Computed values

Calculations on Eu₂ZnAs₂ (P6₃mc, hexagonal) with PBE+U yield a cell volume per atom of 27 A^3/atom.
Calculations on Mg₄Pt₂Ag (R-3m, rhombohedral) ((0001) plane strained biaxially by -0.8%) with DFT (PBEsol) yield a cell volume per atom of 18 A^3/atom.
With DFT (PBEsol), we obtain for UAuCu₄ (F-43m, cubic) (+0.8% strain applied along the [001] axis) (remark: not the ground state; doubtful: the run may have ended in a false, metastable or unconverged electronic or spin state) a cell volume per atom of 14 A^3/atom.
Calculations on Mg₆Si₂NF (Fm-3m, cubic) ((111) plane strained biaxially by -1.6%) with HSE06 hybrid DFT yield a cell volume per atom of 15 A^3/atom.
Calculations on Mo₃Al₄ (I4/mmm, tetragonal) with r2SCAN meta-GGA yield a cell volume per atom of 15 A^3/atom.
With rVV10, we obtain for 2H-tantalum diselenide (+1.2% strain applied along the [1-100] axis) a cell volume per atom of 23 A^3/atom. In the lab, unstrained TaSe2 (P63/mmc) shows a volume of 21.58 Å³/atom (diffraction).
Calculations on YNiGe2 (Cmcm) with SG4 yield a cell volume per atom of 17 A^3/atom.
Calculations on RuO₄ (ruthenium tetroxide) (C2/c, monoclinic) with HSE06+D3 yield a cell volume per atom of 16 A^3/atom.
With HSE06 hybrid DFT, we obtain for In4AlAs3Sb2 (Imm2) a cell volume per atom of 30 A^3/atom.
With DFT (PBEsol), we obtain for Ta₃Ru₄Cu (Pmmm, orthorhombic) a cell volume per atom of 15 A^3/atom.
Calculations on L12 TiCo₃ ((110) plane strained biaxially by -1.5%) with PET-OMat-S (machine-learned potential) yield a cell volume per atom of 11 A^3/atom. Experimentally, unstrained TiCo3 (Pm-3m) has a volume of 11.38 Å³/atom (diffraction).
Calculations on Nb₂WMoSe₈ (Pmm2, orthorhombic) (+1.5% strain applied along the [100] axis) with rev-vdW-DF2 yield a cell volume per atom of 21 A^3/atom.
Calculations on SbNS₂Cl₆ (Immm, orthorhombic) (under an applied pressure of 8 GPa) with PET-OMat-S+D3(BJ) (machine-learned potential) yield a cell volume per atom of 20 A^3/atom. Experimentally, SbNS2Cl6 (Immm) at ambient pressure has a volume of 26.22 Å³/atom (diffraction).
With DFT (PBEsol), we obtain for In₄PN₂Sb (I-4, tetragonal) a cell volume per atom of 21 A^3/atom.
With HSEsol, we obtain for WZn₆ (Fm-3m, cubic) a cell volume per atom of 16 A^3/atom.
Calculations on Zr4FeAl2O (P-3m1) with DFT (PBEsol) yield a cell volume per atom of 17 A^3/atom.